Computed values

We ran r2SCAN+rVV10 on AuPClF3 (P2_1/m, monoclinic) and found that its volume is 18 A^3/atom. Experimentally, AuPClF3 (Pnma) has a volume of 19.26 Å³/atom (diffraction).

We ran r2SCAN+U on CrSb3O6 (C2) (remark: the magnetic order is undecided) and found that its net spin moment is 0.0 μB per atom.

We ran PBE on gadolinium uranium oxide (GdUO4) (I4_1/amd, tetragonal) and found that its net spin moment is 1.0 μB per atom.

We ran r2SCAN+U+rVV10 on Mn4NBr5 (P31m, trigonal) and found that its volume is 25 A^3/atom.